Formula & Space group & Functional & Remark & Result & lab value \\
\hline
tetragonal Zr₂NiIn & P4/mmm & HISS & without LO-TO splitting & maximum zone-center phonon frequency (no LO-TO splitting) 187 cm^-1 & - \\
hcp Al & P63/mmc & DFT (PBEsol) & - & density of electronic states g(E) within roughly 0.4 eV on either side of the Fermi level 0.415 states/eV per atom; ħω_p (directional average) 12.79 eV; intraband plasma energy for polarisation parallel to the basal plane 12.43 eV; Drude plasma energy ħω_p along the c axis 13.50 eV; direction-averaged ρλ 4.738 10⁻¹⁶ Ω m²; basal-plane ρλ 4.990 10⁻¹⁶ Ω m² & Al (Fm-3m): plasma energy = 14.8 eV, plasma energy = 15.3 eV (Drude fit to optical data), product of resistivity and mean free path = 7.6 10⁻¹⁶ Ω m² (single crystal, by Fuchs' model, residual resistivity against thickness) \\